formula, space group, system, functional, remark, result, lab value
PbZnSSe, "P-6m2, #187", -, DFT (r2SCAN), doubtful, density of states within about 0.2 eV of the Fermi level 0.281 states/eV per atom, -
ScCu2, I4/mmm, -, LAK, -, density of states within about 0.2 eV of the Fermi level 0.331 states/eV per atom; mean Fermi velocity 5.547 10⁵ m/s, -
β-AgMgSb, -, -, DFT (PBE), -, density of states within about 0.2 eV of the Fermi level 0.335 states/eV per atom; shear modulus (Hill average) 14.95 GPa; Young's modulus (Hill average) 40.78 GPa; elastic constant C11 73.62 GPa; elastic constant C12 27.31 GPa; elastic constant C13 43.89 GPa, "AgMgSb (I-4c2): Young's modulus 55 GPa (polycrystal, nanostructure, indentation)"
LaB6, Pm-3m, on the lattice of SrB6, PW91, -, density of states within about 0.2 eV of the Fermi level 0.137 states/eV per atom, -